Calculated properties

HSE06 hybrid DFT gives RbKAuP (Ama2) a heat of formation of -0.49 eV per atom. r2SCAN meta-GGA gives AgAuTi2 (Pmm2, No. 25) (superlattice with 1/1 periodicity) a V/N of 17.0 A^3/atom. AM05 gives rock-salt tantalum carbide (Fm-3m, No. 225) a computed bandgap energy of 0.00 eV. HSE06 hybrid DFT predicts that Fe2MoTa4W (P4/mmm, No. 123) (superlattice with 1/1 periodicity) has a computed bandgap energy of 0.00 eV. PET-OMat-S (machine-learned potential) predicts that Cd5Cu (P4/mmm, No. 123) has a heat of formation of 0.03 eV per atom. DFT (PBEsol) gives BaBi2CaH2Zn2 (Pm, No. 6) (superlattice with 1/1 periodicity) a V/N of 21.9 A^3/atom. TASK predicts that CuPdSe2Te2 (P2, No. 3) (superlattice with 2/2 periodicity) has a computed bandgap energy of 0.00 eV. MGGAC predicts that Ag2FeHfZn2 (Imm2, No. 44) (superlattice with 1/1 periodicity) has a mean density of states in a window of roughly ±0.4 eV centred on E_F of 0.455 states/eV per atom, an electron spin polarization in an energy window around E_F of -59.93 % and a maximum local spin moment of 2.895 Bohr magnetons. r2SCAN meta-GGA gives Ag3Au3Sn2 (Pmm2) (1 + 1 superlattice) a heat of formation of 0.00 eV per atom. r2SCAN meta-GGA predicts that LuScSe4 (P4/nmm, No. 129) (superlattice with 2/2 periodicity) has a V/N of 21.2 A^3/atom. PET-OMAD-S (machine-learned potential) gives lautite (AsCuS) a heat of formation of -0.19 eV per atom. As measured, it has a formation enthalpy of -64.3 kJ/mol (at 298 K, by electromotive force measurements). r2SCAN meta-GGA gives Ti6ZnSn (P4/mmm) (2 + 2 superlattice) a heat of formation of -0.20 eV per atom. r²SCAN+rVV10 gives a two-dimensional (2D) nanosheet of CrSCl (chromium sulfide chloride) (bilayer, 180° twist, Cl on top of Cl) a maximum local spin moment of 2.919 Bohr magnetons and an interlayer binding energy of the bilayer of 0.240 J/m2. SevenNet-0 (machine-learned potential) predicts that Mo2NiPt (P2/m, No. 10) (superlattice with 4/4 periodicity) has a heat of formation of -0.23 eV per atom. HSE06+D3 predicts that a sheet of ZrSeHI (two layers, turned 180°, Se over H) (remark: doubtful) has an ionization energy of 3.26 eV. DFT (PBEsol) predicts that Co2Nb3Ni2Ta (Cm, No. 8) (superlattice with 2/2 periodicity) has a computed bandgap energy of 0.00 eV.